When ordered InP₀.₈Sb₀.₂ (R3m, No. 160) is calculated with MACE-MPA-0 (machine-learned potential), the shear modulus (Hill average) is 22.81 GPa, the Young's modulus (Hill average) is 60.64 GPa, the elastic constant C11 is 95.58 GPa, the elastic constant C12 is 43.39 GPa, the elastic constant C13 is 38.61 GPa and the elastic constant C33 is 99.98 GPa.

We ran SevenNet-0 (machine-learned potential) on Al1 Ca3 O1 (Pm-3m, No. 221) and found that its shear modulus (Hill average) is 31.87 GPa, its Young's modulus (Hill average) is 81.16 GPa, its elastic constant C11 is 92.70 GPa, its elastic constant C12 is 43.10 GPa, its elastic constant C44 is 37.69 GPa and its Poisson's ratio (Hill average) is 0.273.

We ran PET-OMAD-S (machine-learned potential) on Mo2AuC (R3m) and found that its shear modulus (Hill average) is 84.65 GPa, its Young's modulus (Hill average) is 225.4 GPa, its elastic constant C11 is 334.3 GPa, its elastic constant C12 is 151.9 GPa, its elastic constant C13 is 173.6 GPa and its elastic constant C33 is 339.5 GPa.

We ran r²SCAN on cubic barium fluoride (CaF2-type starting structure) and found that its shear modulus (Hill average) is 25.83 GPa, its Young's modulus (Hill average) is 68.04 GPa, its elastic constant C11 is 95.06 GPa, its elastic constant C12 is 45.45 GPa and its elastic constant C44 is 26.53 GPa. As measured, BaF2 (Fm-3m) has a shear modulus of 25.5 GPa (298 K, Hill average of single-crystal elastic constants, ultrasonic), a Young's modulus of 65.4 GPa (298 K, Hill average of single-crystal elastic constants), a C11 of 92.08 GPa (298 K, ultrasonic pulse superposition), a C12 of 41.57 GPa (single crystal, 298 K) and a C44 of 25.68 GPa (single crystal, 298 K).

When Ga7P4Sb3 (R3m) is calculated with PBEsol, the shear modulus (Hill average) is 36.94 GPa, the Young's modulus (Hill average) is 93.26 GPa, the elastic constant C11 is 116.7 GPa, the elastic constant C12 is 43.94 GPa, the elastic constant C13 is 32.45 GPa and the elastic constant C33 is 138.3 GPa.

We ran PET-MAD-S 1.6 (machine-learned potential) on ordered Hg₀.₁₂₅Zn₀.₈₇₅Te (P3m1, No. 156) and found that its shear modulus (Hill average) is 22.28 GPa, its Young's modulus (Hill average) is 57.50 GPa, its elastic constant C11 is 76.55 GPa, its elastic constant C12 is 32.87 GPa, its elastic constant C13 is 25.81 GPa and its elastic constant C33 is 89.59 GPa.

When Nb1 Ti1 Zn1 (Imm2, No. 44) is calculated with MACE-MPA-0 (machine-learned potential) (remark: doubtful: it relaxed to a cell whose proportions differ from the given one's by over 8%), the shear modulus (Hill average) is 44.87 GPa, the Young's modulus (Hill average) is 120.7 GPa, the Poisson's ratio (Hill average) is 0.345, the longitudinal speed of sound in a polycrystal is 5.258 km/s, the transverse speed of sound in a polycrystal is 2.560 km/s and the elastic Debye temperature is 335.2 K.

When Au2 Ba5 O8 (I4/mmm, No. 139) is calculated with MACE-MPA-0 (machine-learned potential), the shear modulus (Hill average) is 22.75 GPa, the Young's modulus (Hill average) is 61.57 GPa, the elastic constant C11 is 100.6 GPa, the elastic constant C12 is 92.16 GPa, the elastic constant C13 is 28.55 GPa and the elastic constant C33 is 133.4 GPa.